First-principles data

According to r2SCAN+rVV10, orthorhombic B2 Bi2 Ca1 O7 (Pnma, no. 62) has a G-modulus of 33.7 GPa, a modulus of elasticity of 85.5 GPa, a Poisson's ratio ν of 0.27, a crystallographic density Dx of 6.55 g cm⁻³, a modulus of hydrostatic compression of 59.9 GPa and an elastic anisotropy (universal index) of 0.90.
According to r²SCAN, tetragonal As1 H1 Na2 (I4mm, no. 107) has a G-modulus of 11.5 GPa, a modulus of elasticity of 29.3 GPa, a Poisson's ratio ν of 0.27, a crystallographic density Dx of 2.34 g cm⁻³, a modulus of hydrostatic compression of 21.0 GPa and an elastic anisotropy (universal index) of 1.0.
At the r²SCAN level, monoclinic Ge1 Pd1 Pt2 (C2/m, no. 12) shows a G-modulus of 49.4 GPa, a modulus of elasticity of 136 GPa, a Poisson's ratio ν of 0.38, a crystallographic density Dx of 15.5 g cm⁻³, a modulus of hydrostatic compression of 183 GPa and an elastic anisotropy (universal index) of 0.84.
At the r²SCAN level, CaHfN2 (R-3m) shows a G-modulus of 141 GPa, a modulus of elasticity of 337 GPa, a Poisson's ratio ν of 0.19, a crystallographic density Dx of 7.88 g cm⁻³, a modulus of hydrostatic compression of 181 GPa and an elastic anisotropy (universal index) of 0.07.
At the r²SCAN level, tetragonal Ca1 La2 N6 Ta2 (I4/mmm, no. 139) shows a G-modulus of 76.2 GPa, a modulus of elasticity of 195 GPa, a Poisson's ratio ν of 0.28, a crystallographic density Dx of 7.79 g cm⁻³, a modulus of hydrostatic compression of 144 GPa and an elastic anisotropy (universal index) of 0.95.
At the r²SCAN level, orthorhombic Ag1 B1 F4 (Pnma, no. 62) shows a G-modulus of 11.5 GPa, a modulus of elasticity of 31.5 GPa, a Poisson's ratio ν of 0.38, a crystallographic density Dx of 4.58 g cm⁻³, a modulus of hydrostatic compression of 42.3 GPa and an elastic anisotropy (universal index) of 0.55.
According to r²SCAN, orthorhombic In1 O5 Sr2 Zn1 (Cmc2_1, no. 36) has a G-modulus of 55.4 GPa, a modulus of elasticity of 144 GPa, a Poisson's ratio ν of 0.30, a crystallographic density Dx of 5.92 g cm⁻³, a modulus of hydrostatic compression of 115 GPa and an elastic anisotropy (universal index) of 0.17.
At the r²SCAN level, orthorhombic As1 K1 O3 (P2_12_12_1, no. 19) shows a G-modulus of 12.5 GPa, a modulus of elasticity of 31.9 GPa, a Poisson's ratio ν of 0.27, a crystallographic density Dx of 3.06 g cm⁻³, a modulus of hydrostatic compression of 22.2 GPa and an elastic anisotropy (universal index) of 1.1.
At the r²SCAN level, tetragonal Nb1 Ru1 Si2 Y2 (P-4m2, no. 115) shows a G-modulus of 49.1 GPa, a modulus of elasticity of 128 GPa, a Poisson's ratio ν of 0.31, a crystallographic density Dx of 6.01 g cm⁻³, a modulus of hydrostatic compression of 109 GPa and an elastic anisotropy (universal index) of 0.70.
At the r²SCAN level, AgBi2TaO6 (P21/c) shows a G-modulus of 41.1 GPa, a modulus of elasticity of 105 GPa, a Poisson's ratio ν of 0.27, a crystallographic density Dx of 9.03 g cm⁻³, a modulus of hydrostatic compression of 66.7 GPa and an elastic anisotropy (universal index) of 1.4.
According to r2SCAN+rVV10, tetragonal Cs2 I5 Pa1 Se1 (I4mm, no. 107) has a G-modulus of 6.7 GPa, a modulus of elasticity of 17.3 GPa, a Poisson's ratio ν of 0.29, a crystallographic density Dx of 5.10 g cm⁻³, a modulus of hydrostatic compression of 13.6 GPa and an elastic anisotropy (universal index) of 0.60.
According to r²SCAN, monoclinic C1 La2 Mo2 Si2 (C2/m, no. 12) has a G-modulus of 61.1 GPa, a modulus of elasticity of 155 GPa, a Poisson's ratio ν of 0.27, a crystallographic density Dx of 6.53 g cm⁻³, a modulus of hydrostatic compression of 111 GPa and an elastic anisotropy (universal index) of 0.63.
At the r²SCAN level, orthorhombic O4 Sr1 Y2 (Cmcm, no. 63) shows a G-modulus of 63.2 GPa, a modulus of elasticity of 163 GPa, a Poisson's ratio ν of 0.29, a crystallographic density Dx of 5.26 g cm⁻³, a modulus of hydrostatic compression of 128 GPa and an elastic anisotropy (universal index) of 0.77. Experimentally, O4 Sr1 Y2 (CaFe2O4 type, orthorhombic, Pnma) has a Young's modulus of 162 GPa (ceramic, 298 K, about 99% dense, ultrasonic pulse-echo). Experimentally, O4 Sr1 Y2 (Pnma) has a shear modulus of 64 GPa (polycrystal, 99% dense, ultrasonic pulse-echo) and a density of 5.28 g/cm³ (polycrystal, 298 K, 98.8% dense, geometric measurement).
According to r²SCAN, cubic Mg23 S1 Y6 (Fm-3m, no. 225) has a G-modulus of 25.3 GPa, a modulus of elasticity of 64.0 GPa, a Poisson's ratio ν of 0.27, a crystallographic density Dx of 2.59 g cm⁻³, a modulus of hydrostatic compression of 45.4 GPa and an elastic anisotropy (universal index) of 1.3.
At the r²SCAN level, orthorhombic CsH2AsO4 shows a G-modulus of 9.3 GPa, a modulus of elasticity of 24.6 GPa, a Poisson's ratio ν of 0.33, a crystallographic density Dx of 3.55 g cm⁻³, a modulus of hydrostatic compression of 23.4 GPa and an elastic anisotropy (universal index) of 4.8. In the lab, CsH2AsO4 (I-42d) shows a density of 3.53 g/cm³ (single crystal).
At the r²SCAN level, cubic Ge1 Mo1 (P2_13, no. 198) shows a G-modulus of 115 GPa, a modulus of elasticity of 290 GPa, a Poisson's ratio ν of 0.26, a crystallographic density Dx of 9.12 g cm⁻³, a modulus of hydrostatic compression of 201 GPa and an elastic anisotropy (universal index) of 0.01.
According to r²SCAN, orthorhombic Ca2 Pt1 Zn1 (Amm2, no. 38) has a G-modulus of 22.7 GPa, a modulus of elasticity of 58.9 GPa, a Poisson's ratio ν of 0.30, a crystallographic density Dx of 5.81 g cm⁻³, a modulus of hydrostatic compression of 48.4 GPa and an elastic anisotropy (universal index) of 0.14.
At the r²SCAN level, tetragonal Fe1 Ir2 Pt1 (I-4m2, no. 119) shows a G-modulus of 141 GPa, a modulus of elasticity of 365 GPa, a Poisson's ratio ν of 0.29, a crystallographic density Dx of 18.8 g cm⁻³, a modulus of hydrostatic compression of 289 GPa and an elastic anisotropy (universal index) of 0.45.
At the r²SCAN level, EuCu4As2 (R-3m) shows a G-modulus of 23.2 GPa, a modulus of elasticity of 64.3 GPa, a Poisson's ratio ν of 0.38, a crystallographic density Dx of 8.14 g cm⁻³, a modulus of hydrostatic compression of 89.8 GPa and an elastic anisotropy (universal index) of 44.
According to r²SCAN, monoclinic Ca2 Cr1 N3 (C2/c, no. 15) has a G-modulus of 52.4 GPa, a modulus of elasticity of 134 GPa, a Poisson's ratio ν of 0.28, a crystallographic density Dx of 3.55 g cm⁻³, a modulus of hydrostatic compression of 97.0 GPa and an elastic anisotropy (universal index) of 0.71.
At the r²SCAN level, monoclinic C1 Nb1 Ta1 (C2/m, no. 12) shows a G-modulus of 132 GPa, a modulus of elasticity of 337 GPa, a Poisson's ratio ν of 0.28, a crystallographic density Dx of 11.3 g cm⁻³, a modulus of hydrostatic compression of 253 GPa and an elastic anisotropy (universal index) of 0.69.
At the r2SCAN+U level, orthorhombic B1 Fe1 Mg1 O4 (Pnma, no. 62) shows a G-modulus of 76.0 GPa, a modulus of elasticity of 196 GPa, a Poisson's ratio ν of 0.29, a crystallographic density Dx of 3.81 g cm⁻³, a modulus of hydrostatic compression of 155 GPa and an elastic anisotropy (universal index) of 0.61.
At the r²SCAN level, tetragonal Ag2 Ca3 Mg1 (P4/mmm, no. 123) shows a G-modulus of 14.3 GPa, a modulus of elasticity of 37.6 GPa, a Poisson's ratio ν of 0.31, a crystallographic density Dx of 3.68 g cm⁻³, a modulus of hydrostatic compression of 33.3 GPa and an elastic anisotropy (universal index) of 0.52.
At the r2SCAN+U level, triclinic Cr1 O8 P2 Ti1 (P1, no. 1) shows a G-modulus of 56.2 GPa, a modulus of elasticity of 148 GPa, a Poisson's ratio ν of 0.32, a crystallographic density Dx of 3.27 g cm⁻³, a modulus of hydrostatic compression of 134 GPa and an elastic anisotropy (universal index) of 0.29.
According to r²SCAN, KTlO (C2/m) has a G-modulus of 13.7 GPa, a modulus of elasticity of 34.8 GPa, a Poisson's ratio ν of 0.27, a crystallographic density Dx of 6.12 g cm⁻³, a modulus of hydrostatic compression of 24.0 GPa and an elastic anisotropy (universal index) of 0.86.
At the r²SCAN level, orthorhombic Ge4 Pt4 Y3 (Immm, no. 71) shows a G-modulus of 73.1 GPa, a modulus of elasticity of 187 GPa, a Poisson's ratio ν of 0.28, a crystallographic density Dx of 10.9 g cm⁻³, a modulus of hydrostatic compression of 142 GPa and an elastic anisotropy (universal index) of 0.07.
According to r²SCAN, monoclinic Al6 Pd5 Zn1 (P2/m, no. 10) has a G-modulus of 50.2 GPa, a modulus of elasticity of 136 GPa, a Poisson's ratio ν of 0.36, a crystallographic density Dx of 7.37 g cm⁻³, a modulus of hydrostatic compression of 157 GPa and an elastic anisotropy (universal index) of 3.4.
At the r²SCAN level, Sr2CoB10 (Pbam) shows a G-modulus of 144 GPa, a modulus of elasticity of 333 GPa, a Poisson's ratio ν of 0.15, a crystallographic density Dx of 4.15 g cm⁻³, a modulus of hydrostatic compression of 160 GPa and an elastic anisotropy (universal index) of 0.20.
According to r²SCAN, MgNiRhGa (F-43m) has a G-modulus of 41.6 GPa, a modulus of elasticity of 115 GPa, a Poisson's ratio ν of 0.38, a crystallographic density Dx of 8.00 g cm⁻³, a modulus of hydrostatic compression of 156 GPa and an elastic anisotropy (universal index) of 8.4.
According to r²SCAN, hexagonal Ba1 Ge1 O4 Zn1 (P6_3, no. 173) has a G-modulus of 29.6 GPa, a modulus of elasticity of 78.8 GPa, a Poisson's ratio ν of 0.33, a crystallographic density Dx of 5.07 g cm⁻³, a modulus of hydrostatic compression of 76.7 GPa and an elastic anisotropy (universal index) of 0.17.
At the r2SCAN+rVV10 level, Zr2TiS6 (C2/m) shows a G-modulus of 26.3 GPa, a modulus of elasticity of 64.4 GPa, a Poisson's ratio ν of 0.22, a crystallographic density Dx of 3.59 g cm⁻³, a modulus of hydrostatic compression of 30.0 GPa and an elastic anisotropy (universal index) of 5.1.
According to r²SCAN, orthorhombic Al1 Cu1 (Pnma, no. 62) has a G-modulus of 63.5 GPa, a modulus of elasticity of 163 GPa, a Poisson's ratio ν of 0.28, a crystallographic density Dx of 5.65 g cm⁻³, a modulus of hydrostatic compression of 119 GPa and an elastic anisotropy (universal index) of 0.87. Experiment gives Al1 Cu1 (C2/m) a Young's modulus of 155 GPa. Experiment gives Al1 Cu1 (η, C2/m) a density of 5.31 g/cm³.